half-Heusler ScRhTe; DFT-HSE06; calculated smallest direct band-gap energy Eg,dir: 1.06 eV
trigonal strontium orthogermanate (Sr2GeO4) (P-3m1, no. 164); DFT-HSE06; calculated smallest direct band-gap energy Eg,dir: 4.46 eV; calculated band gap in the presence of spin-orbit coupling: 4.19 eV
orthorhombic silver selenide (Ag2Se) (Pnma, no. 62); DFT-HSE06; calculated smallest direct band-gap energy Eg,dir: 0.36 eV; calculated band gap in the presence of spin-orbit coupling: 0.26 eV; vs experiment: Ag2Se (P212121): band gap 0.08 eV (293 K), band gap 0.2 eV (polycrystal)
orthorhombic CdAsP (I212121, no. 24); HSEsol; calculated smallest direct band-gap energy Eg,dir: 1.75 eV; calculated band gap in the presence of spin-orbit coupling: 1.18 eV; density: 5.26 g/cm3; decomposition energy ΔEd (compound minus competing phases): 30 meV per atom